{"formula": "rutile NiF2", "observed": "volume 11.11 Å³/atom (diffraction)", "xc": "AM05", "V/N [A^3/atom]": 11.0}
{"formula": "orthorhombic BaZnF4", "sg": "Cmc21", "observed": "volume 14.79 Å³/atom (50 K, diffraction)", "xc": "r2SCAN", "V/N [A^3/atom]": 14.8}
{"formula": "α-ThSi2-type LaSi2", "case": "using the r²SCAN-relaxed structure", "observed": "band gap 0 eV (tetragonal, a metal, no gap)", "xc": "HISS", "theoretical band gap E_g [eV]": 0.00}
{"formula": "tetragonal Sr2ZnSn2OS6", "sg": "P-421m", "observed": "band gap 3.52 eV", "xc": "r²SCAN0", "theoretical min. direct gap [eV]": 4.27}
{"formula": "orthorhombic TiOCl", "sg": "Pmmn", "observed": "bulk modulus 31 GPa (orthorhombic layered oxyhalide, ambient-pressure phase, 300 K, synchrotron x-ray powder diffraction)", "xc": "vdW-DF3-opt2, Reuss's bound, as under hydrostatic pressure", "incompressibility [GPa]": 30}
{"formula": "NaInO2", "sg": "R-3m", "observed": "a = 3.235, c = 16.35 Å (CsCl2I type)", "xc": "SCAN", "a [angstrom]": 3.233, "unit cell dimension c [angstrom]": 16.208}
{"formula": "tetragonal Re2Al", "sg": "I4/mmm", "xc": "BLYP", "V/N [A^3/atom]": 15.0}
{"formula": "orthorhombic Cs2CuNbSe4", "sg": "Fddd", "observed": "a = 5.804, b = 14.486, c = 25.418 Å (293 K, diffraction, on the paper's own axes)", "xc": "HSEsol", "a [angstrom]": 5.745, "lattice parameter b [angstrom]": 14.543, "unit cell dimension c [angstrom]": 25.330}
{"formula": "Sr4V2O4(Se2O5)(SeO3)4", "sg": "Fdd2", "xc": "LDA", "ΔH_f [eV per atom]": -2.06}
{"formula": "tetragonal scheelite BiVO4", "xc": "vdW-DF-cx", "ΔH_f [eV per atom]": -2.06}
{"formula": "CsCl-type ErAu", "xc": "vdW-DF-cx", "ΔH_f [eV per atom]": -0.92}
{"formula": "MnPS3", "sg": "C2/m", "case": "on the r2SCAN+rVV10 structure", "observed": "optical gap 3.0 eV (monoclinic)", "xc": "HISS", "theoretical min. direct gap [eV]": 3.59}
{"formula": "Ruddlesden-Popper Sr2TiO4", "observed": "formation enthalpy -2287.8 kJ/mol, or -3.3874 eV/atom (tetragonal, 298 K)", "xc": "PBEsol", "ΔH_f [eV per atom]": -3.16}
{"formula": "GdScO3", "sg": "Pnma", "xc": "B3LYP", "spin magnetic moment of Gd [Bohr magnetons]": 6.86}
{"formula": "zinc-blende GaP", "sg": "F-43m", "observed": "zone-centre LO phonon 403 cm⁻¹ (300 K, Raman)", "xc": "RPBE", "frequency of the highest optical mode at Γ with LO–TO splitting [cm^-1]": 373, "ω_LO(Γ) [cm^-1]": 373}
{"formula": "InI", "sg": "Cmcm", "observed": "electronic permittivity 7.7", "xc": "r²SCAN+D3", "high-frequency dielectric constant": 8.89}
{"formula": "rock-salt CaO", "sg": "Fm-3m", "observed": "bulk modulus 111.2 GPa (powder)", "xc": "LAK", "incompressibility [GPa]": 116}
{"formula": "zinc-blende GaSb", "sg": "F-43m", "observed": "formation enthalpy -41.8 kJ/mol (298 K)", "xc": "rev-vdW-DF2", "ΔH_f [eV per atom]": -0.13}
{"formula": "MnWO4", "sg": "P2/c", "xc": "revPBE+D3", "remark": "D3 may have made this false", "C33 [GPa]": 258, "C44 [GPa]": 64.9, "C66 [GPa]": 38.1}
{"formula": "B2 YIr", "sg": "Pm-3m", "xc": "r²SCANh", "spin magnetic moment of Ir [Bohr magnetons]": 0.35}
{"formula": "BaGd2ZnO5", "sg": "Pnma", "observed": "volume 14.36 Å³/atom (diffraction)", "xc": "PBEsol", "V/N [A^3/atom]": 14.0}
{"formula": "trigonal EuCd2P2", "sg": "P-3m1", "xc": "revPBE+D3", "ΔH_f [eV per atom]": -0.62}
{"formula": "CrOCl", "sg": "Pmmn", "xc": "optB88-vdW", "isotropic shear modulus [GPa]": 31.1, "tensile modulus (isotropic) [GPa]": 76.1, "isotropic Poisson's ratio": 0.223, "C11 [GPa]": 151, "C12 [GPa]": 29.1, "C13 [GPa]": 16.4}
{"formula": "tetragonal HfAu2", "sg": "I4/mmm", "xc": "BEEF-vdW", "V/N [A^3/atom]": 19.0}
{"formula": "orthorhombic CsB3O5", "sg": "P212121", "observed": "volume 13.35 Å³/atom (diffraction)", "xc": "PBE0", "V/N [A^3/atom]": 14.0}
{"formula": "rhombohedral RbClO3", "sg": "R3m", "xc": "r²SCAN+rVV10", "remark": "without LO-TO splitting", "top zone-centre optical mode [cm^-1]": 942}
{"formula": "monoclinic Na2Ti6O13", "sg": "C2/m", "observed": "volume 12.20 Å³/atom (diffraction)", "xc": "MS2", "V/N [A^3/atom]": 12.2}
{"formula": "monoclinic BaCuB2O5", "sg": "C2", "xc": "r²SCAN+D3", "ΔH_f [eV per atom]": -2.41}
{"formula": "β-LiGaO2", "observed": "electronic permittivity 2.99 (along a, spectroscopic ellipsometry)", "xc": "revPBE+D3", "high-frequency dielectric constant": 3.31}
{"formula": "C15 HfZn2", "sg": "Fd-3m", "xc": "r²SCAN+rVV10, corrected for spin-orbit coupling", "ΔH_f [eV per atom]": -0.29}
{"formula": "zero-dimensional perovskite Cs4PbBr6", "sg": "R-3c", "observed": "optical gap 3.94 eV (single crystal, 295 K, optical absorption)", "xc": "HSE06, corrected for spin-orbit coupling", "theoretical min. direct gap [eV]": 3.96}
{"formula": "monoclinic NaH3Se2O6", "sg": "P21/c", "case": "using the r²SCAN-relaxed structure", "observed": "optical gap 4.9 eV (single crystal, 298 K, approximate value, optical absorption edge)", "xc": "QSGW", "theoretical min. direct gap [eV]": 8.91}